Ti6O (P-31m, trigonal), (11-20) in-plane biaxial strain of -1.2%; HSE06; computed band-gap energy 0.00 eV
InFe2Mn (P4/mmm, tetragonal); HISS (remark: doubtful: it relaxed to a cell whose proportions differ from the given one's by over 8%); computed band-gap energy 0.00 eV
Cu3Se2 (R32, rhombohedral), at p = 16 GPa; LDA; computed band-gap energy 0.00 eV
PtSn2VS8 (P2/m, monoclinic), under uniaxial strain of -3.6% in the [100] direction; rev-vdW-DF2; computed band-gap energy 0.00 eV
TiTa (Pmmn); r2SCAN; computed band-gap energy 0.00 eV
Hg5SSeTe3 (R3m), +1.6% biaxial strain in the (0001) plane; LDA; computed band-gap energy 0.00 eV
Pb2PdAgPt4 (I4/mmm, tetragonal); HSE06; computed band-gap energy 0.00 eV
ZnCu2GeS4 (Pmn21, orthorhombic), at p = 12 GPa; r2SCAN; computed band-gap energy 1.43 eV; vs experimental value: ZnCu2GeS4 (orthorhombic, Pmn21) at ambient pressure: band gap = 2.0 eV
SnHfBa3O7 (I4mm, tetragonal); GW (G0W0 from r2SCAN); computed band-gap energy 4.74 eV
GaIr2Fe4Si (P-4m2, tetragonal); MVS; computed band-gap energy 0.00 eV
Sn2PbCaO6 (P4/mmm, tetragonal); HSE06@PBE; computed band-gap energy 3.38 eV
AlGa3N2As2 (P3m1, trigonal), lattice fixed to that of In3AlN2As2; r2SCAN+SOC; computed band-gap energy 0.00 eV
HgO (P63mc, hexagonal); HSE06; computed band-gap energy 0.00 eV; vs experimental value: HgO (montroydite, Pnma): band gap = 1.9 eV
SnSc2CdO6 (R3, rhombohedral), under uniaxial strain of +0.5% in the [0001] direction; HSE06; computed band-gap energy 4.26 eV
TaSn2Se4Te2 (P3m1, trigonal); LDA; computed band-gap energy 0.00 eV
C26H16Te2 (P2/c, monoclinic); RS-DDH; computed band-gap energy 3.66 eV
Rb8SeSTe2 (P2/m, monoclinic); HSE06; computed band-gap energy 2.56 eV
GaIn2As3 (I4/mmm, tetragonal); PBEsol; computed band-gap energy 0.00 eV
PdRhP (P4/nmm, tetragonal), lattice fixed to that of RhPdAs; HSE06; computed band-gap energy 0.00 eV
C26H16 (P-1, triclinic), at p = 2 GPa; SCC-DFTB+LJ (tight binding); computed band-gap energy 0.43 eV; vs experimental value: C26H16 (P-1) at ambient pressure: optical gap = 1.4 eV (lowest singlet exciton)
Pt6CrV (P4/mmm, tetragonal), (001) in-plane biaxial strain of +0.75%; HSE06; computed band-gap energy 0.00 eV
In2Al6As7P (P3m1); HSE06; computed band-gap energy 1.78 eV
AlLiSe2 (I-42d, tetragonal); SCAN; computed band-gap energy 3.52 eV; vs experimental value: AlLiSe2 (Pna21): band gap = 3.6 eV (powder, optical band gap)
AlGa2N3 (P3m1, trigonal); HSE06; computed band-gap energy 3.81 eV; vs experimental value: AlGa2N3 (alloy, P63mc): band gap = 4.09 eV (film, photoluminescence peak)
TaSc2C2 (C2/c, monoclinic), (001) in-plane biaxial strain of -2%; r2SCAN; computed band-gap energy 0.00 eV
SnCl2F (I4/mmm); GW (G0W0 from HSE06); computed band-gap energy 3.56 eV
NbMoSe5 (P21/m), on the lattice of NbCrSe5; HSE12s; computed band-gap energy 0.00 eV
Au3Ag2MgSr (C2, monoclinic), lattice fixed to that of CaMgAg2Au3; HSE12s; computed band-gap energy 0.00 eV
Zr2Cu4Te5S (Cm, monoclinic), +4.5% biaxial strain in (001), no Poisson relaxation; HSE06; computed band-gap energy 0.92 eV
Bi4Te4SeS (P2/m, monoclinic); HSE06+D3; computed band-gap energy 0.72 eV
HfPd4Al3 (R-3m), -3% biaxial strain in the (0001) plane, other dimensions held; PBEsol; computed band-gap energy 0.00 eV
MoPd4 (I4/m); LAK; computed band-gap energy 0.00 eV